{"formula": "Cu2O", "sg": "Pn-3m", "xc": "PBEsol", "volume per atom [A^3/atom]": 12.6, "measured": "volume 12.97 Å³/atom (diffraction)"}
{"formula": "Ir4Cd", "sg": "R-3m", "xc": "PBEsol", "volume per atom [A^3/atom]": 14.8}
{"formula": "Li2SrGeS4", "sg": "I-42m", "xc": "LDA", "volume per atom [A^3/atom]": 19.8, "measured": "volume 20.73 Å³/atom (293 K, diffraction)"}
{"formula": "HfGeO4", "sg": "Pmn21", "xc": "PBEsol", "volume per atom [A^3/atom]": 17.7, "measured": "HfGeO4 (I41/a): volume 10.34 Å³/atom (diffraction)"}